DFT results

formula & symmetry & case & method & remark & result \\
\hline
rubidium mercury antimonide RbHgSb & P6$_3$/mmc & - & r2SCAN+rVV10 & - & Wulff shape elongation 1; flatness of the equilibrium crystal habit 1.12; weighted surface energy of the Wulff shape 0.394 J m⁻²; energy of formation of a 5 nm nanocrystal -0.342 eV atom⁻¹; sphericity of the Wulff shape 0.94 \\
GeIn$_4$Se$_4$ & Pa$\bar{3}$ & silver at an interstitial site & a hydrogen-like model (on r2SCAN's band mass) & a hydrogen-like estimate & position of the defect's donor level below E$_{CBM}$ 0.01 eV; distance of the deepest charge transition level from the closer band edge 0.01 eV \\
CdIn$_2$Se$_2$Te$_2$ & C2 & - & HSE06+D3 & - & enthalpy of formation -0.54 eV atom⁻¹ \\
GeK$_{16}$Na$_{16}$O$_{48}$Te$_{15}$ & P3 & - & r²SCAN & - & magnetization M 0.00 μB per atom \\
Y5Ir3 & P4/ncc & (111) surface & r²SCAN & - & E$_{vac}$ − E$_F$ 2.94 eV \\
CaMgO$_7$Si$_2$Sr & P2$_1$ & - & r²SCAN & - & cell volume per atom 13.3 Å^3/atom \\
Na$_5$O$_{10}$P$_3$ & C2/c & - & r2SCAN+rVV10 & - & modulus of rigidity 27 GPa; Young's modulus 67 GPa \\
Ca2Mn3O8 & R-3m & - & r²SCAN & - & modulus of rigidity 68 GPa; Young's modulus 175 GPa \\
ScV2O6 & Cm & (010) surface & r2SCAN+U & - & ΔE_H* (anion site) -0.86 eV \\
yttrium palladium selenide Y$_5$PdSe$_4$ & C2/m & - & r²SCAN & - & calculated E$_g$ 0.00 eV \\
cadmium zinc sulfide Cd$_2$ZnS$_3$ & Imm2 & pH: 7 & a Pourbaix diagram (r2SCAN, with tabulated energies of ions and oxides) & - & thermodynamic driving force for aqueous decomposition at pH 7 and a potential of 1.23 V 3.83 eV atom⁻¹; dissolved plus gaseous atom fraction on an O- and H-free basis (pH = 7, E = 1.23 V) 100 %; Pilling–Bedworth ratio for the O-containing solids formed at pH 7 and 1.23 V 0.0 \\
platinum gallium germanide PtGaGe & F$\bar{4}$3m & - & r²SCAN & - & magnetization M 0.00 μB per atom \\